| compound | symmetry | case | experimental value | functional | remark | result |
|---|---|---|---|---|---|---|
| alpha-manganese molybdate | C2/m, monoclinic | - | density 4.05 g/cm³ | r2SCAN+U | - | D_calc 4.14 g cm⁻³; ΔE vs. competing phases 18 meV/atom |
| Cu2MoO4 | Fddd, orthorhombic | - | - | r2SCAN+U | - | calculated bandgap energy 1.89 eV |
| Zr3IrN | Cmcm, orthorhombic | - | - | r2SCAN+rVV10, for the best-conducting or the mean polarisation | above a zero of ε1 at 1.20 eV that is too damped to count | energy ħω_pl of the lowest plasma resonance (highest-conductivity or mean polarisation) 14.07 eV |
| Li2ZnSiS4 | I-4, tetragonal | - | - | r2SCAN+rVV10 | - | magnetic moment 0.00 Bohr magnetons per atom |
| CsNbN2 | Fd-3m, cubic | - | - | DFT (r2SCAN) | - | volume 22.0 Å3/atom |
| ilmenite-type zinc metagermanate | - | - | - | DFT (r2SCAN) | - | maximum zone-center phonon frequency without the nonanalytic correction 708 1/cm; summed intensity of all IR-active modes within 770–1250 cm⁻¹ per unit volume 0.00 km/mol per Å³ |
| TaBe | Cmcm, orthorhombic | - | - | DFT (r2SCAN) | - | volume 13.0 Å3/atom |
| Li3SbO4 (lithium orthoantimonate) | P2/c, monoclinic | (011) facet | - | DFT (r2SCAN) | - | surface formation energy 0.99 J/m2 |
| ordered Cd0.5Zn0.5Te | I-42d, tetragonal | - | Cd0.5Zn0.5Te (alloy, F-43m): thermal conductivity 2.473 W/(m K) (295 K, photopyroelectric diffusivity and effusivity) | Boltzmann equation in r2SCAN+rVV10 | - | proportion of κL due to wave-like phonon tunnelling at 300 K (Boltzmann equation, r2SCAN) 2.06 %; ratio of maximum to minimum directional lattice thermal conductivity at 300 K from the Boltzmann transport equation with the r2SCAN functional 1.09; minimum over directions of the lattice thermal conductivity κl at 300 K from r2SCAN Boltzmann transport 5.08 W/mK; average relative linewidth ⟨Γ/ω⟩ at 300 K from the r2SCAN phonon Boltzmann equation 1.50 %; mean phonon thermal conductivity κph at 300 K calculated using r2SCAN with van der Waals corrections 5.38 W/mK |
| Ba2Ti11O24 | P1, triclinic | - | - | r2SCAN+rVV10 | - | elastic shear modulus 56 GPa; tensile modulus 147 GPa |
| NdHf2N3 (0001) surface | P-3m1, trigonal | - | - | DFT (r2SCAN) | - | surface formation energy 1.87 J/m2 |
| Sr2Ga2O5 | Pbca, orthorhombic | - | - | hybrid DFT (HSE06) | - | E_form -2.44 eV atom⁻¹ |
| YNiGe2 | Cmcm, orthorhombic | - | - | DFT (r2SCAN) | - | E_form -0.74 eV atom⁻¹ |
| BaCuTeF | P4/nmm, tetragonal | - | - | r2SCAN+rVV10 | - | E_form -2.16 eV atom⁻¹ |
| K2ZnSnTe4 | I-42m | - | - | phonons at Γ and the response to a field (r2SCAN+rVV10) | - | static dielectric constant εs (AMSET input) 11.0; effective PO phonon energy ħω_PO 18 meV |
| PrFeGe3 | I4mm, tetragonal | - | - | DFT (r2SCAN) | - | D_calc 7.29 g cm⁻³; ΔE vs. competing phases 56 meV/atom; N(EF) 0.30 per eV per atom |
| zinc-blende cadmium telluride | - | - | band gap 1.5 eV (sphalerite, at Γ) | DD-RSH-CAM with spin-orbit coupling | - | calculated bandgap energy 1.62 eV |
| La2Co2AlC | Immm, orthorhombic | - | - | DFT (r2SCAN) | - | magnetic moment 0.00 Bohr magnetons per atom |
| BiNbO4 | Pnna | - | - | HSE06+D3 | - | E_form -2.14 eV atom⁻¹ |
| Hf4BN3 | P4/mmm, tetragonal | - | - | DFT (r2SCAN) | - | D_calc 13.08 g cm⁻³; cohesive energy Ec 7.38 eV atom⁻¹; N(EF) 0.229 per eV per atom |
| Sm3Ga2Sn3 | Cmcm | - | - | isotropic Eliashberg theory in r2SCAN | - | Tc (iso. Eliashberg, r2SCAN) 0.0 K |
| β-magnesium molybdate | - | gap: own, wavelength: 589, thickness: 500 | - | r2SCAN with independent particles and r2SCAN's gap, at 589 nm | - | refractive index n at 589 nm (below the direct band gap) 2.10; birefringence at 589 nm (if below the direct band gap) 0.047 |
| Cu2SBr | I-42d, tetragonal | - | - | hybrid DFT (HSE06) | - | magnetic moment 0.25 Bohr magnetons per atom |
| ZnAs (zinc monoarsenide) | Pbca, orthorhombic | - | volume 19.46 Å³/atom (100 K, diffraction) | DFT (r2SCAN) | - | volume 19.4 Å3/atom |
| Mg2HgTe3 | Cc, monoclinic | - | - | PBEsol, with the gap widened to HSE06's | - | ε∞ (scissor-corrected to the HSE06 gap) 6.4; static permittivity εs (HSE06-corrected band gap) 10.2 |
| ScFeGe | P-62m, hexagonal | - | ordered moment 0.53 μB (for Fe, at 4 K, by neutron diffraction, on a single crystal) | DFT (r2SCAN) | - | maximum local magnetic moment 2.79 μ_B; saturation magnetisation μ_0M_s 0.00 T; modulus of the electron spin polarization P(EF) 0.00 %; energetic preference for ferromagnetism over the lowest-lying alternative ordering -9 meV per magnetic atom |
| Sc2CoCuSn2 | Pmc21 | - | - | r2SCAN+rVV10 | - | maximum local magnetic moment 1.46 μ_B; saturation magnetisation μ_0M_s 0.00 T; modulus of the electron spin polarization P(EF) 0.00 %; energetic preference for ferromagnetism over the lowest-lying alternative ordering -53 meV per magnetic atom |
| CaTa2B6 | Immm, orthorhombic | - | - | DFT (r2SCAN) | - | elastic shear modulus 156 GPa; tensile modulus 375 GPa |
| Pr2BiTe | I4_1/amd, tetragonal | - | - | r2SCAN+rVV10 | - | volume 33.7 Å3/atom |
| Ag2CdSiS4 (001) surface | I-42m, tetragonal | - | - | DFT (r2SCAN) | - | surface formation energy 0.34 J/m2 |
| LuPdIn | P-62m, hexagonal | - | - | DFT (r2SCAN) | - | elastic shear modulus 38 GPa; tensile modulus 102 GPa |
| MgZn2Se3 | Cc, monoclinic | - | - | phonons at Γ and the response to a field (r2SCAN+rVV10) | - | static dielectric constant εs (AMSET input) 8.3; effective PO phonon energy ħω_PO 34 meV |